First-principles data

trigonal NiRbAsF6 (space group P3) was studied in r2SCAN+U shifted to the HSE06 gap, where its refractive index in the long-wavelength limit equals 1.53, its ε_inf equals 2.33, its n at 589 nm equals 1.54, its long-wavelength birefringence equals 0.056, its Δn at 589 nm equals 0.061 and its Abbe number equals 45.
rhombohedral InNi2BiO6 (space group R3) was studied in HSE06, where its largest unsigned sphere-projected magnetic moment among nickel sites equals 1.70 μB.
cubic GaRhRuNb (space group F-43m) was studied in r²SCAN, where its dNN(Nb–Rh) equals 2.68 Å, its dNN(Nb–Ru) equals 2.68 Å and its dNN(Ru–Ga) equals 2.68 Å.
hexagonal Zn5Au3Mn (space group P63/mcm) was studied in r²SCAN, where its electronic DOS at the Fermi energy equals 0.22 per eV per atom.
Within r2SCAN shifted to the HSE06 gap, Mg2SiO4 (space group Fddd) is found to have a refractive index at 589 nm for light polarized along a of 1.66, a refractive index nb at 589 nm of 1.67 and a nc(589 nm) of 1.65. When Mg2SiO4 (forsterite) is measured, the refractive index is 1.67 (at 589 nm, single value for birefringent crystal). When Mg2SiO4 (olivine) is measured, the refractive index is 1.651 (at 589 nm, mean index).
orthorhombic La4Te2S3 (space group Cmce) was studied in r2SCAN+rVV10, where its La 5d contribution to N(EF) in states per eV per La atom equals 0.41, its La 4f contribution to N(EF) in states per eV per La atom equals 0.068, its Te 5s contribution to N(EF) in states per eV per Te atom equals 0.006, its Te 5p contribution to N(EF) in states per eV per Te atom equals 0.024 and its S 3p contribution to N(EF) in states per eV per S atom equals 0.020.
C15 Pt2Pu was studied in r²SCAN, where its absorption cross section per particle volume (C_abs/V) for a small sphere immersed in water, 400 to 700 nm equals 12 μm²/μm³ and its absorption cross section per particle volume (C_abs/V) for a small sphere immersed in water, 700 to 1350 nm equals 4.3 μm²/μm³.
Within r2SCAN+rVV10 shifted to the HSE06 gap, orthorhombic NbICl3 (space group Immm) is found to have a refractive index in the long-wavelength limit of 2.32, an ε_inf of 5.38, a n at 589 nm of 2.58, a long-wavelength birefringence of 0.207, a Δn at 589 nm of 0.352 and a direct absorption onset at α = 1 μm⁻¹ of 2.35 eV.
orthorhombic SnCdO3 (space group Pnma) was studied in r²SCAN, where its theoretical smallest direct gap including spin–orbit coupling (SOC) equals 1.62 eV. When it is measured, the band gap is 3.0 eV (powder).
Within r²SCAN, hexagonal Sc4P3Te (space group P63/mmc) is found to have an occupation n_3d per Sc atom of 1.8, an occupation n_3p per P atom of 4.1, a DOS-weighted average of E − EF over occupied P 3p states of -3.22 eV, an occupation n_5s per Te atom of 1.7, a DOS-weighted average of E − EF over occupied Te 5s states of -12.26 eV and an occupation n_5p per Te atom of 4.6.
rhombohedral OsBi2NaO6 (space group R3) was studied in r²SCAN, where its splitting between the top valence band and the next same-spin band equals 0.15 eV.
orthorhombic AlIrLa (space group Pnma) was studied in r²SCAN, where its CIELAB lightness L* equals 76, its a* value equals 0.00, its CIE 1976 b* coordinate equals 0.00 and its C* equals 0.00.